DFT results

PdFe₃O (space group #221) was studied in PBEsol, where its lowest Γ-point phonon frequency excluding acoustic modes (imaginary reported as negative) equals 122.1 cm⁻¹. Within MACE-MPA-0 (machine-learned potential), Hf₃MgAs₄ (space group #221) is found to have a lowest Γ-point phonon frequency excluding acoustic modes (imaginary reported as negative) of 31.57 cm⁻¹. Within HSE06, MgHfIrGa (space group F-43m) is found to have a lowest Γ-point phonon frequency excluding acoustic modes (imaginary reported as negative) of 139.6 cm⁻¹. nickel carbide (space group #167) (+2% uniaxial strain along [11-20]) was studied in HSE06, where its lowest Γ-point phonon frequency excluding acoustic modes (imaginary reported as negative) equals 130.9 cm⁻¹. Experimentally, unstrained CuAlO2 (R-3m) has an electronic permittivity of 5.1 (single crystal, in the basal plane, fit to refractive-index dispersion from interference fringes). Within r²SCAN, 2H delafossite copper aluminum oxide (-2.4% biaxial strain in the (11-20) plane) is found to have a lowest Γ-point phonon frequency excluding acoustic modes (imaginary reported as negative) of 61.24 cm⁻¹, an average ε∞ of 5.285 and a n∞ (orientational average) of 2.299. Within rVV10, Al₂Te₂ClBr (space group #8) is found to have a lowest Γ-point phonon frequency excluding acoustic modes (imaginary reported as negative) of 32.56 cm⁻¹. Within PET-OMat-S (machine-learned potential), Sn7Ge3PbSi (space group P3m1) (at 1.5 GPa) is found to have a lowest Γ-point phonon frequency excluding acoustic modes (imaginary reported as negative) of 22.64 cm⁻¹. Within PBEsol, calcium metagermanate perovskite (space group #62) (-1.5% biaxial strain in the (100) plane) is found to have a lowest Γ-point phonon frequency excluding acoustic modes (imaginary reported as negative) of 145.2 cm⁻¹, an average ε∞ of 4.483 and a n∞ (orientational average) of 2.117. Within PBEsol, Ga₄Co₃Mn (space group #123) (+3% uniaxial strain along [001]) is found to have a lowest Γ-point phonon frequency excluding acoustic modes (imaginary reported as negative) of 88.70 cm⁻¹. Hg₃Sc₆CdMg₂ (space group #65) (on the lattice of Mg2CdSc6Zn3) was studied in PBEsol, where its lowest Γ-point phonon frequency excluding acoustic modes (imaginary reported as negative) equals 48.88 cm⁻¹. Within PET-MAD-S 1.6+D3(BJ) (machine-learned potential), Ag₂RbFrTe₂ (space group #164) (at 3 GPa) is found to have a lowest Γ-point phonon frequency excluding acoustic modes (imaginary reported as negative) of 38.87 cm⁻¹. Ca₂NaKF₂Br₄ (space group #38) was studied in r²SCAN, where its lowest Γ-point phonon frequency excluding acoustic modes (imaginary reported as negative) equals 35.57 cm⁻¹, its average ε∞ equals 2.586 and its n∞ (orientational average) equals 1.608. ZrBaN₂ (space group #129) was studied in PBEsol, where its lowest Γ-point phonon frequency excluding acoustic modes (imaginary reported as negative) equals 73.13 cm⁻¹. CdNaAs (space group #187) was studied in LDA, where its lowest Γ-point phonon frequency excluding acoustic modes (imaginary reported as negative) equals 21.63 cm⁻¹. Within EAM (force field), AgPtW (space group #129) (-2.4% biaxial strain in the (001) plane) is found to have a lowest Γ-point phonon frequency excluding acoustic modes (imaginary reported as negative) of 44.82 cm⁻¹. Within PBEsol, CoRuW₆ (space group #200) is found to have a lowest Γ-point phonon frequency excluding acoustic modes (imaginary reported as negative) of 77.55 cm⁻¹. AgCoTe₄ (space group #10) was studied in LDA, where its lowest Γ-point phonon frequency excluding acoustic modes (imaginary reported as negative) equals 68.11 cm⁻¹. Within PBEsol, Tl₂LaAcSe₂S₂ (space group #10) (+1.5% shear strain between [010] and [100]) is found to have a lowest Γ-point phonon frequency excluding acoustic modes (imaginary reported as negative) of 18.57 cm⁻¹, an average ε∞ of 7.476 and a n∞ (orientational average) of 2.734. MgCdSTe (space group P3m1) (-0.5% uniaxial strain along [0001]) was studied in optPBE-vdW, where its lowest Γ-point phonon frequency excluding acoustic modes (imaginary reported as negative) equals 39.37 cm⁻¹. MoZr₃ (space group #71) was studied in EAM (force field), where its lowest Γ-point phonon frequency excluding acoustic modes (imaginary reported as negative) equals -69.06 cm⁻¹. Within GFN1-xTB (tight binding), B₂PAs (space group #26) is found to have a lowest Γ-point phonon frequency excluding acoustic modes (imaginary reported as negative) of 128.7 cm⁻¹. ZrYF₆ (space group #225) (on the lattice of ScZrF6) was studied in HSE06, where its lowest Γ-point phonon frequency excluding acoustic modes (imaginary reported as negative) equals -445.8 cm⁻¹. Within PBEsol+D3(BJ), BiSnCu (space group #216) (at 1.5 GPa) is found to have a lowest Γ-point phonon frequency excluding acoustic modes (imaginary reported as negative) of 104.2 cm⁻¹. Within PET-OMAD-S (machine-learned potential), CaGeP₂ (space group #122) is found to have a lowest Γ-point phonon frequency excluding acoustic modes (imaginary reported as negative) of 64.16 cm⁻¹. ZnCa₃O₄ (space group #65) (-2.4% uniaxial strain along [001]) was studied in PBEsol, where its lowest Γ-point phonon frequency excluding acoustic modes (imaginary reported as negative) equals -74.27 cm⁻¹, its average ε∞ equals 4.247 and its n∞ (orientational average) equals 2.061. Within HSE06, AlZn₂ (space group #139) is found to have a lowest Γ-point phonon frequency excluding acoustic modes (imaginary reported as negative) of 109.0 cm⁻¹. Al₂Cu₃Y (space group #191) was studied in BEEF-vdW, where its lowest Γ-point phonon frequency excluding acoustic modes (imaginary reported as negative) equals 25.03 cm⁻¹. Ga₂Ir₂La (space group #139) was studied in vdW-DF, where its lowest Γ-point phonon frequency excluding acoustic modes (imaginary reported as negative) equals 84.11 cm⁻¹. Ga₃Y₆Mg₂Si (space group #107) (-2.4% biaxial strain in the (001) plane) was studied in PBEsol, where its lowest Γ-point phonon frequency excluding acoustic modes (imaginary reported as negative) equals 78.20 cm⁻¹. Within r²SCAN, InGa2P3 (space group C222) is found to have a lowest Γ-point phonon frequency excluding acoustic modes (imaginary reported as negative) of 77.87 cm⁻¹, a lattice thermal conductivity at 300 K, averaged over x, y and z of 43.91 W m⁻¹ K⁻¹ and an average κL at 300 K (isotopically pure) of 45.31 W m⁻¹ K⁻¹. Zn₂Be₃SeTe₄ (space group #160) (-2.25% uniaxial strain along [11-20], other dimensions held) was studied in PBEsol, where its lowest Γ-point phonon frequency excluding acoustic modes (imaginary reported as negative) equals 36.56 cm⁻¹. Within PBEsol, FeCr₃Mo₂ (space group #166) (at 4 GPa) is found to have a lowest Γ-point phonon frequency excluding acoustic modes (imaginary reported as negative) of 137.8 cm⁻¹.